DFT results

- BaSrSn2Br12 (R-3m): PBEsol0 calculated bandgap energy 2.96 eV
- BaPb₂Sc₄O₉ (R-3m, No. 166): HSE06 calculated bandgap energy 3.33 eV
- Mg₂ZrTaN₄ (P2/m, No. 10): LDA calculated bandgap energy 0.00 eV
- orthorhombic tin monosulfide (Pnma, No. 62), +1.6% equibiaxial strain in (001), other strain components zero: HSE06 calculated bandgap energy 1.68 eV [experiment: unstrained SnS (orthorhombic (GeS-type, Pnma)): band gap 1.16 eV (single crystal, 20 K, x-polarised optical absorption)]
- Al₂SSe₂ (I4₁md, No. 109), at 1 gigapascals: HSE06 calculated bandgap energy 3.52 eV
- magnesium metaborate (MgB₂O₄) (I4/m, No. 87): HSE06 calculated bandgap energy 6.59 eV
- Nb₃MoCu₂Al₆ (P3m1, No. 156): HSE06 calculated bandgap energy 0.00 eV
- ZrPtS4 (P2/m), +1% uniaxial strain along [001], other dimensions held: HSE06+D3 calculated bandgap energy 1.49 eV
- InSiO3 (P-31m), -2% uniaxial strain along [1-100]: TPSSh calculated bandgap energy 3.03 eV
- AgBiSiSe₄ (I-4, No. 82), lattice fixed to that of AgInSiSe₄: PBE0 calculated bandgap energy 1.66 eV
- AcCd₂BiO₆ (R3, No. 146): HSEsol calculated bandgap energy 2.17 eV
- antiperovskite Sr₃GeO (Pnma, No. 62), uniaxial strain ε = +1.2% along [010]: PBEsol calculated bandgap energy 0.25 eV
- C4H12Cl6O4Ta2 (P-1): r2SCAN+D3(BJ) calculated bandgap energy 3.66 eV
- SrGeTe₂ (P4/mmm, No. 123): WC calculated bandgap energy 0.78 eV
- Hf₆NiGa₂ (P-62m, No. 189), uniaxial strain ε = -0.5% along [0001]: PBEsol+DMFT calculated bandgap energy 0.00 eV
- NpCu₄Al₈ (I4/mmm, No. 139), (001) in-plane biaxial strain of +4.5%: HSE06 calculated bandgap energy 0.00 eV